| compound | symmetry | method | bulk modulus [GPa] | experiment |
|---|---|---|---|---|
| NaGe2N3 | Cmc21 | r2SCAN | 152 | - |
| NiHf2S4 | P-3m1 | r2SCAN | 78 | - |
| ScZr3C3 | P2/m | r2SCAN+rVV10 | 164 | - |
| CaY8MgSi6O26 | P3 | r2SCAN | 135 | - |
| Cs2W3O8F4 | C2 | r2SCAN+rVV10 | 31 | - |
| Cs2MgHg2S4 | Ibam | r2SCAN+rVV10 | 28 | - |
| LaCo2Al9 | P6/mmm | r2SCAN | 100 | - |
| HfTi2Hg4 | I4mm | r2SCAN | 103 | - |
| hafnium titanate | C2/c | r2SCAN | 178 | HfTiO4 (columbite-type (alpha-PbO2), disordered cations, Pbcn): bulk modulus 147 GPa (ceramic, 300 K, high-pressure x-ray diffraction) |
| Ir6BeZnGa4 | P4mm | r2SCAN | 251 | - |
| CdAl2SiP4 | Cmc21 | r2SCAN | 86 | - |
| W2OsN | P-6m2 | PBEsol | 396 | - |